Rh2Ge (P-62m) by HSE06 hybrid DFT (remark: doubtful: it includes the strain energy of another functional's geometry) → formation energy per atom -0.54 eV per atom
HfZr3Nb4N4 (I4mm) by r2SCAN+SOC → cell volume per atom 14.4 Å³ per atom
K2MgGeSe4 (I-42m) by AM05 (remark: doubtful: it includes the strain energy of another functional's geometry) → formation energy per atom -0.94 eV per atom
ordered RhBiSe0.5S0.5 (P21) by TASK (remark: doubtful) → electron effective mass m* 0.43 m₀
Mg3YZn4 (P4/mmm) by PET-OMAD-S (machine-learned potential) → elastic constant C44 44.44 GPa, ν_VRH 0.258, vL (polycrystal) 4.563 km s⁻¹, vt (polycrystal) 2.604 km s⁻¹, θD from the mean sound velocity 326.8 K
platinum ditelluride (P-3m1) by optB86b-vdW → density of states N(E) averaged over approximately EF ± 0.2 eV 0.430 states/eV per atom, mean Fermi velocity ⟨vF⟩ 5.665 10⁵ m/s
ordered Ga0.75Al0.25Sb0.25As0.75 (Pm) by r2SCAN meta-GGA → crystallographic density Dx 4.991 g/cm³, avg. NN distance rNN 2.477 Å, cell parameter a 6.724 Å, lattice parameter b 4.081 Å, unit-cell edge length c 7.065 Å, β (conventional cell) 90.01 deg
wurtzite aluminum nitride, +2% uniaxial strain along [0001], other dimensions held by HSE06 hybrid DFT → computed band gap Eg 5.52 eV [measured: unstrained AlN (P63mc): band gap = 6.02 eV]
ordered Hg0.25Zn0.75S0.25Te0.75 (R3m) by r2SCAN meta-GGA → frequency of the lowest Γ-point optical mode (negative values denote imaginary frequencies) 21.33 cm-1
CoW (Pm-3m) by DFT-LDA (remark: not the ground state; doubtful) → cell volume per atom 12.7 Å³ per atom
ordered CaPd2Si0.5Ge0.5Bi (Amm2) by GGA-PBEsol → cell volume per atom 21.0 Å³ per atom
ordered Sc0.25Al0.75N (Pm) by HSE06+BSE → Eb^exc of the direct-exciton ground state 0.796 eV, first bright exciton energy EX 4.479 eV, refractive index at 589 nm including excitonic effects 2.289
ordered Mg0.25Zn0.75O (Cmmm), -2.4% uniaxial strain along [100] by PBEsol on HSE06 bands + SOC → isotropically averaged electron mobility μe at 300 K 285.9 cm²/Vs, electron mobility along the stress direction at 300 K 297.5 cm²/Vs, average electron mobility perpendicular to the stress at 300 K 280.1 cm²/Vs
CaZnAuAl (Cmc21) by HSE06 hybrid DFT → computed band gap Eg 0.00 eV
TiRhAg2 (I4/mmm) by GGA-PBEsol → density of states N(E) averaged over approximately EF ± 0.2 eV 0.419 states/eV per atom, mean Fermi velocity ⟨vF⟩ 4.011 10⁵ m/s, shear modulus (VRH average) 65.59 GPa, Young's modulus (Voigt–Reuss–Hill average) 174.5 GPa, elastic constant C11 237.8 GPa, elastic constant C12 188.4 GPa
Fe5Al4Si (P4/mmm) by PBEsol+SOC → density of states N(E) averaged over approximately EF ± 0.2 eV 1.010 states/eV per atom, max. atomic spin moment ms 0.756 μB, magnitude of the largest atomic orbital magnetic moment 0.041 μB
L10 NiFe (P4/mmm), -1.5% uniaxial strain along [100] by TPSS → computed band gap Eg 0.00 eV
Nb5CN4 (P-6m2) by GGA-PBEsol → elastic constant C33 809.2 GPa, elastic constant C44 195.0 GPa, ν_VRH 0.246, vL (polycrystal) 8.496 km s⁻¹, vt (polycrystal) 4.933 km s⁻¹, θD from the mean sound velocity 738.0 K
Ta3CrMo2 (P4/mmm), on the lattice of Ta3WMo2 by GGA-PBEsol → density of states N(E) averaged over approximately EF ± 0.2 eV 0.860 states/eV per atom
Ba3Sc2S6 (I4/mmm) by HSE06 hybrid DFT → computed band gap Eg 1.98 eV
RuGa2 (I4/mmm) by PET-OMAD-S (machine-learned potential) → elastic constant C44 113.0 GPa, ν_VRH 0.278, vL (polycrystal) 5.425 km s⁻¹, vt (polycrystal) 3.011 km s⁻¹, θD from the mean sound velocity 416.0 K [measured: RuGa2 (orthorhombic TiSi2 type, Fddd): Debye temperature = 450 K (ceramic, from elastic constants, ultrasonic pulse echo)]
Cd2Sn2NAs3 (C2) by r2SCAN meta-GGA → bulk modulus 66 GPa
gallium niobate (P2/c) by r2SCAN meta-GGA → electron effective mass m* 1.08 m₀
SrAuCuGe2 (I-4m2), +0.75% biaxial strain in the (001) plane by HSE06 hybrid DFT → cell volume per atom 20.3 Å³ per atom
Sr2BaIn (P4mm), on the lattice of Sr2BaAl by SevenNet-0 (machine-learned potential) → frequency of the lowest Γ-point optical mode (negative values denote imaginary frequencies) 32.94 cm-1
Sc3BiSeTe5 (Cm), -2% biaxial strain in the (100) plane by rVV10 → cell volume per atom 30.3 Å³ per atom
SrPbP (P4/nmm) by GGA-PBEsol → cell volume per atom 29.1 Å³ per atom
yttrium dialuminide (P6/mmm) by PBEsol+SOC → computed band gap Eg 0.00 eV [measured: YAl2 (Fd-3m): band gap = 0 eV (a metal, no gap)]
Ba2Mg2P2O (I4/mmm) by HSE06 hybrid DFT → computed band gap Eg 1.03 eV
LaRh2Si2N (I4/mmm) by r2SCAN+SOC → formation energy per atom -1.26 eV per atom
Sr2CdSn3 (Cm) by GGA-PBEsol → vL (polycrystal) 3.187 km s⁻¹, vt (polycrystal) 1.635 km s⁻¹, θD from the mean sound velocity 177.3 K
Ti2MoAl (P4/mmm) by r2SCAN meta-GGA → phonon contribution to the basal-plane electrical resistivity at 300 K 23.73 uOhm cm, c-axis electron-phonon resistivity at 300 K 39.98 uOhm cm, electron-phonon interaction constant lambda 0.469, electron MFP at 300 K 5.271 nm